Simulation summary

PET-OMat-S (machine-learned potential) gives orthorhombic RePdS4 (Imma, #74) (remark: without LO-TO splitting) a highest zone-center phonon frequency of 351 cm⁻¹.

r²SCAN predicts that hexagonal manganese diboride (P6/mmm, #191) (on the lattice of TiB2) has a density of states within about 0.2 eV of the Fermi level of 0.394 states/eV per atom, a mean Fermi velocity of 3.425 10⁵ m/s, a spin polarisation near the Fermi level of 62.98 % and a largest spin moment on one atom of 3.249 μB. When unstrained MnB2 (P6/mmm) is measured, the ordered moment is 2.6 μB (powder, for Mn, neutron diffraction).

r²SCAN gives Lu2Pd2Si (P4/mbm) a density of 10.10 g/cm³, a mean distance to the nearest neighbour of 2.733 Å, a lattice constant a of 7.235 Å, a lattice constant c of 3.713 Å and a mean distance from the Si site to its 14 nearest neighbours of 3.197 Å.

GGA-PBEsol gives tetragonal CuNi (P4/nmm, #129) a density of states within about 0.2 eV of the Fermi level of 1.085 states/eV per atom, a mean Fermi velocity of 2.639 10⁵ m/s, a spin polarisation near the Fermi level of -52.79 %, a largest spin moment on one atom of 0.340 μB, a Drude plasma energy (mean over directions) of 5.429 eV and a Drude plasma energy (in the basal plane) of 5.627 eV.